Crystal; Space group; Case; Method; Remark; Calculated lowest direct bandgap [eV]; expt.
tetragonal AgAuBeGeS4; I-4; -; evGW0@PBEsol; -; 1.402; -
rhombohedral SSeTe2Zr2; R3m; -; hybrid DFT (HSE06); -; 1.255; -
trigonal AlAsInP; P3m1; -; hybrid DFT (HSE06); -; 1.720; -
Be3Zn5S7Se; P3m1; -; DFT (r2SCAN); -; 2.595; -
rhombohedral As5GaIn4; R3m; -; HISS; -; 0.605; In0.8Ga0.2As (alloy, zinc blende, F-43m): band gap = 0.55 eV (film, 77 K, photoluminescence)
SnSTe; I212121; -; PBEsol+D3; doubtful: it relaxed to a cell whose proportions differ from the given one's by over 8%; 0.386; -
Ba2LaTaSe6; R-3; -; hybrid DFT (HSE06); -; 1.464; -
rhombohedral Ba2BiO6Sc; R-3; -; optB88-vdW; -; 1.647; -
Te3SeO8; C2; at 8 GPa; DFT (r2SCAN); -; 3.554; -
triclinic AgOTe; P1; -2% biaxial strain in the (001) plane; HSE12; -; 2.062; -
AgGa2PSe2; I-4m2; -; hybrid DFT (HSE06); -; 1.343; -
rhombohedral PbS4TeZn4; R3m; -; hybrid DFT (HSE06); doubtful; 0.937; -
monoclinic Ag2Br2Cl2Hg; C2; +1.12% shear strain between [001] and [010]; GFN1-xTB (tight binding); -; 3.034; -
monoclinic CsO2Sb; C2/c; on the lattice of RbSbO2; hybrid DFT (HSE06); -; 3.401; -
monoclinic AlInK2O4; P2/m; -; WC; -; 3.034; -
KNbO3; Amm2; +3.38% shear strain between [001] and [100]; hybrid DFT (HSE06); -; 4.488; -